First-principles data

Compound & Symmetry & Case & observed & Theory & Remark & Result \\
\hline
Ti₂Fe₄AlGa & Pmma, No. 51 & - & - & r²SCAN+rVV10 & doubtful & mean density of states in a window of roughly ±0.4 eV centred on E_F 0.795 states/eV per atom; spin polarization near the Fermi level -37.34 %; maximum spin magnetic moment on a single atom 2.142 μB \\
CsRbMg₂P₂ & P4mm, No. 99 & - & - & DFT-HSE06 & - & average volume per atom 28 Å³ per atom \\
In₂Al₂PAs₃ & Cmm2, No. 35 & - & - & MACE-MPA-0 (machine-learned potential) & - & incompressibility 68 GPa \\
Zr₄AlC₃ & P6₃/mmc, No. 194 & - & - & r²SCAN+SOC & - & mean density of states in a window of roughly ±0.4 eV centred on E_F 0.234 states/eV per atom \\
VMo₂ & Cmcm, No. 63 & neutral Mo-on-vanadium antisite (Mo_V), molybdenum-rich, 36 atoms/cell & - & DFT-r2SCAN & - & E_form -0.1 eV \\
bcc Cr & - & neutral interstitial O (Oᵢ), supercell size: 32 atoms & - & r²SCAN-L & - & mean density of states in a window of roughly ±0.4 eV centred on E_F 0.810 states/eV per atom \\
Pt₃In & C2/m, No. 12 & Pb atom occupying an In lattice site (PbIn), 1-in-8 replacement & - & r²SCAN+rVV10+SOC & - & mean density of states in a window of roughly ±0.4 eV centred on E_F 0.573 states/eV per atom \\
monoclinic RuP₄ (010) surface & - & film 7.0 angstroms in thickness & - & HSEsol & - & ionization potential 5.6 eV \\
MoFe₂Pt₃ & P4/mmm, No. 123 & - & - & PET-OMat-S (machine-learned potential) & - & frequency of the lowest Γ-point optical mode (negative values denote imaginary frequencies) 59.97 cm-1 \\
ordered Ge₀.₅Si₀.₅O₂ (010) surface & Cmmm, No. 65 & film 12.3 angstroms in thickness & - & HSEsol & - & electron affinity χ 4.7 eV \\
α-Ti & - & - & - & DFT-HSE06 & - & mean density of states in a window of roughly ±0.4 eV centred on E_F 0.720 states/eV per atom \\
AuCuSeS₃ (001) surface & P2₁/m, No. 11 & film 15.3 angstroms in thickness & - & DFT-PBEsol & - & calculated VBM–CBM gap 0.4 eV \\
Y₄RhAl & F4̄3m, No. 216 & - & - & r²SCAN+SOC & - & mean density of states in a window of roughly ±0.4 eV centred on E_F 0.775 states/eV per atom \\
RhCuAl₂ & Cmme, No. 67 & - & - & DFT-PBEsol & - & mean density of states in a window of roughly ±0.4 eV centred on E_F 0.116 states/eV per atom \\
Sr₂MoAlO₆ & Fm3̄m, No. 225 & neutral Sr vacancy (VSr), supercell size: 40 atoms & - & DFT-PBEsol & - & mean density of states in a window of roughly ±0.4 eV centred on E_F 0.321 states/eV per atom; spin polarization near the Fermi level 25.32 %; total magnetization of the cell 1.439 μB; maximum spin magnetic moment on a single atom 0.208 μB \\
SrMgPd₂Ga & I4̄m2, No. 119 & neutral native Sr interstitial (Srᵢ), supercell size: 25 atoms & - & DFT-r2SCAN & - & mean density of states in a window of roughly ±0.4 eV centred on E_F 0.423 states/eV per atom \\
Sc₂NO & R3̄m, No. 166 & Lu atom occupying a Sc lattice site (LuSc), 1-in-26 replacement & - & optB88-vdW & doubtful: it includes the strain energy of another functional's geometry & substitution energy E_sub 0.6 eV \\
SrMg₄La₅ & P4/mmm, No. 123 & neutral Mg vacancy (VMg) (site 1 of 2), supercell size: 40 atoms & - & DFT-r2SCAN & - & mean density of states in a window of roughly ±0.4 eV centred on E_F 1.179 states/eV per atom \\
Co2AuTe4 & I41/amd & Br substituting for Te, 1 in 16 & - & DFT-r2SCAN & - & mean density of states in a window of roughly ±0.4 eV centred on E_F 0.330 states/eV per atom \\
Ta₂Rh₃Ni₃ & Pmmm, No. 47 & - & - & DFT-PBEsol & - & mean density of states in a window of roughly ±0.4 eV centred on E_F 0.581 states/eV per atom \\
CdHgZn₂Te₄ & R3m, No. 160 & - & - & HSEsol & - & calculated largest gap near E_F 1.092 eV; calculated highest occupied to lowest unoccupied eigenvalue gap 1.092 eV \\
Np & P4/nmm, No. 129 & - & Np (Pnma): volume 19.22 Å³/atom (diffraction) & PET-OMat-S (machine-learned potential) & - & average volume per atom 18 Å³ per atom \\
Rb₃AuI₂ (100) surface & I4/mmm, No. 139 & film 7.6 angstroms in thickness & - & WC & - & ionization potential 4.4 eV \\
cristobalite-type PNO & I2₁2₁2₁, No. 24 & neutral N vacancy (VN), supercell size: 48 atoms & - & DD-RSH-CAM & doubtful & calculated largest gap near E_F 3.655 eV \\
Sr₂IrGe & R3m, No. 160 & - & - & DFT-r2SCAN & - & formation enthalpy -0.6 eV atom⁻¹ \\
Zr₂RuGa₈ & P4/mmm, No. 123 & neutral Ru vacancy (VRu), supercell size: 44 atoms & - & DFT-r2SCAN & - & average outward movement of the atoms coordinating the defect site -0.102 Å; largest displacement magnitude among host-lattice atoms 0.102 Å \\
Ti₅Zn₂Ga₅ & C2/m, No. 12 & neutral Zn vacancy (VZn), supercell size: 36 atoms & - & DFT-PBEsol & - & mean density of states in a window of roughly ±0.4 eV centred on E_F 0.681 states/eV per atom \\
rock-salt ScSe (110) surface & - & film 15.3 angstroms in thickness & - & DFT-r2SCAN & - & mean density of states in a window of roughly ±0.2 eV centred on E_F 0.669 states/eV per atom \\
VFeNiZn3 & I4/mmm & - & - & DFT-r2SCAN & doubtful & formation enthalpy -0.1 eV atom⁻¹ \\
K₂AgVCl₆ & P3̄m1, No. 164 & neutral K vacancy (Vac_K), supercell size: 30 atoms & - & DFT-PBEsol & - & mean density of states in a window of roughly ±0.4 eV centred on E_F 0.422 states/eV per atom; spin polarization near the Fermi level 98.48 %; total magnetization of the cell 5 μB; maximum spin magnetic moment on a single atom 1.556 μB \\
Fe₃CoPtNi₃ & Fmmm, No. 69 & neutral Fe vacancy (VFe) (next to 2 Co, 2 Fe, 6 Ni and 2 Pt), 32-atom cell, μ_i = μ_i(pure element) & - & PET-OMat-S (machine-learned potential) & - & E_form 1.7 eV \\
Sr₂BiF₂ (101) surface & I4/mmm, No. 139 & film 7.8 angstroms in thickness & - & r²SCAN+SOC & - & surface energy 0.7 J/m2 \\